Computed values

| Crystal | Space group | System | Functional | Remark | Result | observed |
|---|---|---|---|---|---|---|
| ZrMoSi | Pnma, No. 62 | (010) slab | r2SCAN | - | E$_{vac}$ − E$_{F}$ 3.81 eV | - |
| Y4FeI4 | Ibam | - | r²SCAN+rVV10 | - | mass density 4.85 g/cc; E$_{coh}$ per atom 4.08 eV atom⁻¹ | - |
| NaCu$_{3}$S$_{2}$ | C2/m, No. 12 | - | r²SCAN+rVV10 | - | calculated band-gap energy 0.61 eV | - |
| Rb2CrF4 | I4/mmm | - | r²SCAN+U | the magnetic order is undecided | largest local moment 3.14 μB; saturation magnetization 0.37 T; FM stabilisation energy against the most favourable competing order 0.0 meV per magnetic atom | - |
| K$_{3}$ZnH$_{5}$ | I4/mcm, No. 140 | - | r2SCAN | - | r2SCAN electronic dielectric constant 2.86 | - |
| LiMnCl4 | Fdd2 | - | r²SCAN+U | - | spin polarisation of the current along its most favourable direction 0.0 %; maximum altermagnetic spin splitting 0.00 eV; avg. altermagnetic splitting ΔE$_{avg}$ 0.000 eV; energy gain of the most stable altermagnetic configuration over the lowest non-altermagnetic one -17.5 meV per magnetic atom | - |
| Sr$_{2}$NbMoO$_{6}$ | P2$_{1}$/c, No. 14 | - | r2SCAN | - | calculated smallest valence-to-conduction band separation at the same k-point 0.66 eV | - |
| LaMn$_{2}$Si$_{2}$ | I4/mmm, No. 139 | - | PBE | - | V/N 17.1 Å3/atom | volume 17.96 Å³/atom (diffraction) |